First-principles data

Task: estimate the r²SCAN result for HfZr2N3 (P-6m2).
Answer: phonon-limited in-plane resistivity ρab at 300 K 42.66 μΩ-cm, phonon contribution to the c-axis resistivity at 300 K 10.27 μΩ-cm, electron-phonon coupling parameter 0.409 and electron mean free path at 300 K 7.481 nm

Q: What does GGA-PBEsol give for Ti2Ru (I4/mmm)?
A: The phonon-limited in-plane resistivity ρab at 300 K is 14.70 μΩ-cm, the phonon contribution to the c-axis resistivity at 300 K is 40.23 μΩ-cm, the electron-phonon coupling parameter is 0.399 and the electron mean free path at 300 K is 5.395 nm.

Task: estimate the GGA-PBEsol result for In3P2As (P-3m1) (-1% uniaxial strain along [0001]).
Answer: phonon-limited in-plane resistivity ρab at 300 K 28.86 μΩ-cm, phonon contribution to the c-axis resistivity at 300 K 26.86 μΩ-cm, electron-phonon coupling parameter 0.862 and electron mean free path at 300 K 4.086 nm

Task: estimate the r²SCAN result for Mg3Ir2RhSi3 (P-62m) (remark: doubtful).
Answer: phonon-limited in-plane resistivity ρab at 300 K 35.35 μΩ-cm, phonon contribution to the c-axis resistivity at 300 K 69.18 μΩ-cm, electron-phonon coupling parameter 3.264 and electron mean free path at 300 K 5.721 nm

Q: What does GGA-PBEsol give for BaAgGe (P-6m2) (remark: doubtful: two programs disagree under PBEsol)?
A: The phonon-limited in-plane resistivity ρab at 300 K is 60.75 μΩ-cm, the phonon contribution to the c-axis resistivity at 300 K is 202.0 μΩ-cm and the electron-phonon coupling parameter is 0.986.

Task: estimate the GGA-PBEsol result for Zr3C2As (P6_3/mmc) (on the lattice of Ti3C2As).
Answer: phonon-limited in-plane resistivity ρab at 300 K 25.54 μΩ-cm, phonon contribution to the c-axis resistivity at 300 K 13.52 μΩ-cm, electron-phonon coupling parameter 0.466 and electron mean free path at 300 K 6.713 nm

Q: What does GGA-PBEsol give for NiAu3 (P6_3/mmc)?
A: The phonon-limited in-plane resistivity ρab at 300 K is 4.459 μΩ-cm, the phonon contribution to the c-axis resistivity at 300 K is 5.079 μΩ-cm, the electron-phonon coupling parameter is 0.132 and the electron mean free path at 300 K is 21.23 nm.

Task: estimate the r²SCAN result for VWC (P31m) (on the lattice of TiWC).
Answer: phonon-limited in-plane resistivity ρab at 300 K 57.48 μΩ-cm, phonon contribution to the c-axis resistivity at 300 K 45.22 μΩ-cm, electron-phonon coupling parameter 0.633 and electron mean free path at 300 K 2.654 nm

Task: estimate the GGA-PBEsol result for Hf2ZrC3 (I4/mmm).
Answer: phonon-limited in-plane resistivity ρab at 300 K 15.63 μΩ-cm, phonon contribution to the c-axis resistivity at 300 K 15.53 μΩ-cm, electron-phonon coupling parameter 0.173 and electron mean free path at 300 K 22.17 nm

Task: estimate the GGA-PBEsol result for ZrTiN2 (P4/mmm).
Answer: phonon-limited in-plane resistivity ρab at 300 K 20.44 μΩ-cm, phonon contribution to the c-axis resistivity at 300 K 17.09 μΩ-cm, electron-phonon coupling parameter 0.858 and electron mean free path at 300 K 3.542 nm

Q: What does r²SCAN give for W3Mo3Al2 (R32)?
A: The phonon-limited in-plane resistivity ρab at 300 K is 25.76 μΩ-cm, the phonon contribution to the c-axis resistivity at 300 K is 25.60 μΩ-cm, the electron-phonon coupling parameter is 0.415 and the electron mean free path at 300 K is 5.596 nm.

Q: What does r²SCAN give for NbZn2Ag (P4/mmm)?
A: The phonon-limited in-plane resistivity ρab at 300 K is 10.89 μΩ-cm, the phonon contribution to the c-axis resistivity at 300 K is 20.01 μΩ-cm, the electron-phonon coupling parameter is 0.321 and the electron mean free path at 300 K is 10.09 nm.

When NbNi2Ga (Fm-3m) is measured, the electron–phonon coupling constant is 0.5 (by McMillan's formula, McMillan formula).
Q: What does r²SCAN give for NbNi2Ga (P4/mmm)?
A: The phonon-limited in-plane resistivity ρab at 300 K is 12.53 μΩ-cm, the phonon contribution to the c-axis resistivity at 300 K is 13.56 μΩ-cm, the electron-phonon coupling parameter is 0.403 and the electron mean free path at 300 K is 7.463 nm.

Q: What does r²SCAN give for HfNbCAl (P6_3mc)?
A: The phonon-limited in-plane resistivity ρab at 300 K is 19.20 μΩ-cm, the phonon contribution to the c-axis resistivity at 300 K is 21.70 μΩ-cm, the electron-phonon coupling parameter is 0.270 and the electron mean free path at 300 K is 10.73 nm.

Task: estimate the r²SCAN result for Mg3Zn2 (P-3m1).
Answer: phonon-limited in-plane resistivity ρab at 300 K 7.682 μΩ-cm, phonon contribution to the c-axis resistivity at 300 K 11.72 μΩ-cm, electron-phonon coupling parameter 0.224 and electron mean free path at 300 K 22.42 nm

Q: What does GGA-PBEsol give for SrTa2Si2C (P4/mmm) (on the lattice of SrMo2Si2C)?
A: The phonon-limited in-plane resistivity ρab at 300 K is 39.63 μΩ-cm, the phonon contribution to the c-axis resistivity at 300 K is 70.43 μΩ-cm, the electron-phonon coupling parameter is 0.420 and the electron mean free path at 300 K is 6.076 nm.

Task: estimate the r²SCAN result for Mg6InAl (P4/mmm).
Answer: phonon-limited in-plane resistivity ρab at 300 K 6.184 μΩ-cm, phonon contribution to the c-axis resistivity at 300 K 6.571 μΩ-cm, electron-phonon coupling parameter 0.361 and electron mean free path at 300 K 16.11 nm

Q: What does r²SCAN give for BaAgGaSn2 (I4mm)?
A: The phonon-limited in-plane resistivity ρab at 300 K is 17.83 μΩ-cm, the phonon contribution to the c-axis resistivity at 300 K is 54.12 μΩ-cm, the electron-phonon coupling parameter is 0.520 and the electron mean free path at 300 K is 7.683 nm.

In the lab, WP (Pnma) shows an electron–phonon coupling constant of 0.453 (single crystal, by McMillan's formula, McMillan formula). In the lab, WP (orthorhombic MnP-type (B31), Pnma) shows a resistivity of 40 μΩ cm (single crystal, 295 K, four-probe resistivity).
Task: estimate the r²SCAN result for WP (P6_3/mmc) (started as NiAs type).
Answer: phonon-limited in-plane resistivity ρab at 300 K 27.92 μΩ-cm, phonon contribution to the c-axis resistivity at 300 K 12.83 μΩ-cm, electron-phonon coupling parameter 0.618 and electron mean free path at 300 K 5.497 nm

Q: What does GGA-PBEsol give for Ti3Ru4Cu (R-3m) (on the lattice of Ti3Ru4Al)?
A: The phonon-limited in-plane resistivity ρab at 300 K is 31.85 μΩ-cm, the phonon contribution to the c-axis resistivity at 300 K is 37.56 μΩ-cm, the electron-phonon coupling parameter is 0.504 and the electron mean free path at 300 K is 5.141 nm.

Q: What does GGA-PBEsol give for Sc4Cu3 (R-3m) (on the lattice of Sc4Ir3)?
A: The phonon-limited in-plane resistivity ρab at 300 K is 49.78 μΩ-cm, the phonon contribution to the c-axis resistivity at 300 K is 57.96 μΩ-cm, the electron-phonon coupling parameter is 0.528 and the electron mean free path at 300 K is 2.707 nm.

Q: What does r²SCAN give for Rh3Cd (P6_3/mmc)?
A: The phonon-limited in-plane resistivity ρab at 300 K is 22.13 μΩ-cm, the phonon contribution to the c-axis resistivity at 300 K is 35.69 μΩ-cm, the electron-phonon coupling parameter is 0.422 and the electron mean free path at 300 K is 4.360 nm.

Task: estimate the GGA-PBEsol result for ScSe (P63/mmc).
Answer: phonon-limited in-plane resistivity ρab at 300 K 43.63 μΩ-cm, phonon contribution to the c-axis resistivity at 300 K 89.59 μΩ-cm, electron-phonon coupling parameter 0.248 and electron mean free path at 300 K 6.414 nm

Q: What does r²SCAN give for Ti5Ir (P4/mmm)?
A: The phonon-limited in-plane resistivity ρab at 300 K is 50.21 μΩ-cm, the phonon contribution to the c-axis resistivity at 300 K is 163.8 μΩ-cm, the electron-phonon coupling parameter is 1.239 and the electron mean free path at 300 K is 1.780 nm.